Calculated properties

[PET-MAD-S 1.6+D3(BJ) (machine-learned potential)] B1 ZnO, -0.5% biaxial strain in the (001) plane: V/N = 9.5 Å³ per atom [experiment: unstrained ZnO (P63mc): volume = 11.90 Å³/atom (298 K, diffraction)]
[BLYP] Co2 Fe2 Ni1 in R3m: net magnetization = 1.77 μB/atom
[HSE06@PBE] S1 Zn1 in P6_3/mmc: theoretical band gap Eg = 1.35 eV [experiment: S1 Zn1 (β, zincblende, F-43m): band gap = 3.84 eV]
[PBE] Cd3 Mg1 S6 Zn2 in P3m1, +2% biaxial strain in the (0001) plane, other dimensions held: me* = 0.16 m0
[SevenNet-0 (machine-learned potential)] Ga2 In1 O6 Sc1 in R3, +1% uniaxial strain along [1-100]: strain-induced change in total energy = 0.652 meV atom⁻¹, uniaxial normal stress (compression negative) = 1.843 GPa
[rev-vdW-DF2] C9 Ge2 Sn3 in R3m, at 1 GPa: a = 3.002 angstrom, c-axis length = 63.93 angstrom, density = 6.086 g/cm^3, average nearest-neighbour interatomic distance = 1.816 angstrom, distance from germanium to the closest atom in its first coordination shell = 1.891 angstrom, d_max from Ge to its first coordination shell = 1.986 angstrom
[SCAN] rutile TaO2 in P42/mnm, at 6 GPa: V/N = 11.4 Å³ per atom [experiment: TaO2 (I41/a) at ambient pressure: volume = 11.31 Å³/atom (diffraction)]
[PBEsol] rutile MoO2 in P4_2/mnm: density = 6.573 g/cm^3, average nearest-neighbour interatomic distance = 1.953 angstrom, a = 4.903 angstrom, c-axis length = 2.690 angstrom, mean bond length between the Mo site and its 6 nearest neighbours = 2.001 angstrom [experiment: a = 4.847, c = 2.814 Å (diffraction); MoO2 (distorted rutile, P21/c): density = 6.47 g/cm³]